We ran DFT-r2SCAN on cubic lead zirconate (No. 221) and found that its conduction-band effective mass is 0.29 m_0. We ran PET-OMAD-S (machine-learned potential) on AgAuTe (No. 70) and found that its wavenumber of the lowest-lying optical phonon at the Brillouin zone centre (negative if imaginary) is -27.00 cm^-1. We ran optB88-vdW on tantalum disilicide (No. 139) and found that its D(E) averaged from about 0.2 eV below to about 0.2 eV above E_F is 0.284 states/eV per atom. We ran PBE+U on Gd5Si3C (No. 193) and found that its largest atomic spin magnetic moment is 6.980 μ_B. We ran DFT-r2SCAN on WMo2N3 (No. 187) (+2% biaxial strain parallel to (11-20), zero out-of-plane strain) (remark: doubtful) and found that its strain-induced change in total energy is 21.98 meV atom⁻¹. When CoFe (P-6m2) (-1% uniaxial strain along [0001]) is calculated with DFT-PBE (remark: doubtful), the mean ε_trans is 0.231 %. We ran DFT-PBE on Mn3IrAl3Sn (No. 187) (under biaxial strain of -0.8% in the (0001) plane) and found that its cell length a is 5.342 Å, its lattice parameter c is 4.582 Å, its density ρ is 8.165 g/cc, its avg. NN distance r_NN is 2.633 Å, its minimum distance from Ir to its nearest neighbors is 2.671 Å and its longest center-to-vertex distance in the Ir coordination polyhedron is 2.754 Å. We ran DFT-r2SCAN on PbSrTi2O6 (No. 225) (uniaxial strain ε = +1% along [001]) and found that its strain-induced change in total energy is 0.892 meV atom⁻¹ and its axial stress under uniaxial loading (tensile positive) is 2.577 GPa. We ran Stillinger-Weber (force field) on Cd3HgS3Se (No. 156) (remark: without LO-TO splitting) and found that its highest-frequency Γ mode without LO–TO splitting is 375 cm^-1. We ran DFT-PBE on sodium bisulfate (No. 14) (remark: doubtful) and found that its hole effective mass m_h* harmonically averaged over directions is 8.248 m_0. We ran DFT (LDA) on TaNb2B2 (No. 127) (under biaxial strain of +3% in the (001) plane) and found that its D(E) averaged from about 0.2 eV below to about 0.2 eV above E_F is 0.323 states/eV per atom. When InGaAl2O6 (No. 8) (under biaxial strain of +1% in the (001) plane) is calculated with DFT (LDA), the conduction-band effective mass is 0.30 m_0. When CuAu-ordered Ga2AsSb is calculated with PW91, the volume is 27 Å³/atom. When CuPt-ordered Ga2PAs (R3m) (on the lattice of Al2PAs) is calculated with DFT-PBEsol, the theoretical minimum direct band gap is 0.854 eV. When GaP0.5As0.5 (alloy, F-43m) is measured, the smallest direct gap is 2.04 eV (polycrystal, 1e+17 carriers per cm³, 300 K, electroreflectance). When silver aluminum telluride (No. 38) is calculated with PBE+D3(BJ), the volume is 26 Å³/atom. As measured, AgAlTe2 (I-42d) has a volume of 29.31 Å³/atom (diffraction). When Cr2WMoN4 (Cm) (-2.4% biaxial strain in the (100) plane) is calculated with RPBE, the D(E) averaged from about 0.2 eV below to about 0.2 eV above E_F is 0.664 states/eV per atom. When V2Co3Cu3 (No. 12) (uniaxial strain ε = -3% along [001]) is calculated with DFT-PBEsol, the longest center-to-vertex distance in the Co coordination polyhedron is 2.627 Å. We ran vdW-DF on MgCdGe2O6 (No. 146) and found that its hole effective mass m_h* harmonically averaged over directions is 2.408 m_0. When Ni2PdIn3 (No. 65) (external pressure of 3 GPa) is calculated with DFT-r2SCAN, the cell length a is 5.374 Å, the lattice parameter b is 9.137 Å, the lattice parameter c is 4.341 Å, the density ρ is 8.854 g/cc, the avg. NN distance r_NN is 2.636 Å and the minimum distance from Pd to its nearest neighbors is 2.650 Å. We ran DFT-PBEsol on FeOsBi2I2 (P2/m) (+1.5% biaxial strain in the (100) plane) and found that its D(E) averaged from about 0.2 eV below to about 0.2 eV above E_F is 0.659 states/eV per atom, its spin polarisation near the Fermi level is -8.86 %, its largest atomic spin magnetic moment is 0.794 μ_B, its strain-induced change in total energy is 4.062 meV atom⁻¹ and its ⟨σ_∥⟩ (tension positive) is 1.746 GPa. When Cd5ZnSSe5 (No. 6) is calculated with DFT-PBE, the E_f is -0.6 eV/atom. We ran DFT-r2SCAN on HfWC2 (R-3m) (-1.2% biaxial strain in the (11-20) plane) and found that its cell length a is 3.143 Å, its lattice parameter c is 15.37 Å, its density ρ is 14.50 g/cc, its avg. NN distance r_NN is 2.196 Å, its minimum distance from W to its nearest neighbors is 2.178 Å and its longest center-to-vertex distance in the W coordination polyhedron is 2.202 Å. We ran DFT-PBE on Mg3N2O8 (No. 14) (remark: without LO-TO splitting) and found that its highest-frequency Γ mode without LO–TO splitting is 1004 cm^-1. We ran PBE0@PBE on Ag3Cl2Br (No. 139) and found that its theoretical minimum direct band gap is 4.806 eV. We ran DFT-PBEsol on CrFe4B2Si (No. 140) and found that its volume is 10 Å³/atom. When Li2RhAl (No. 216) (+3.6% strain along the [110] axis, no transverse cell relaxation) is calculated with vdW-DF, the theoretical bandgap energy is 0.0 eV. When tin carbide (No. 186) (input structure: variant 2 in space group P63mc) is calculated with PET-MAD-S 1.6 (machine-learned potential), the volume is 16 Å³/atom. We ran PET-OMAD-S (machine-learned potential) on ZrTa2Nb2N5 (I4/mmm) and found that its elastic stiffness coefficient c44 is 78.11 GPa. We ran DFT-PBE on CoNiSe2 (No. 164) (under biaxial strain of +1% in the (0001) plane) and found that its D(E) averaged from about 0.2 eV below to about 0.2 eV above E_F is 0.932 states/eV per atom, its Fermi velocity averaged over the Fermi surface is 3.045 10⁵ m/s, its strain-induced change in total energy is 1.620 meV atom⁻¹ and its ⟨σ_∥⟩ (tension positive) is 1.862 GPa. We ran DFT-r2SCAN on CaMgAsBr (Pmm2) and found that its theoretical minimum direct band gap is 1.729 eV. When EuAg2Te2 (No. 62) is calculated with PBE+U, the magnetic moment per atom is 0.0 μ_B/atom. When TaRuCN (No. 156) is calculated with DFT-PBEsol, the density ρ is 12.18 g/cc, the avg. NN distance r_NN is 2.077 Å, the cell length a is 2.933 Å, the lattice parameter c is 5.638 Å and the mean Ru-site bond distance (CN = 6) is 2.211 Å.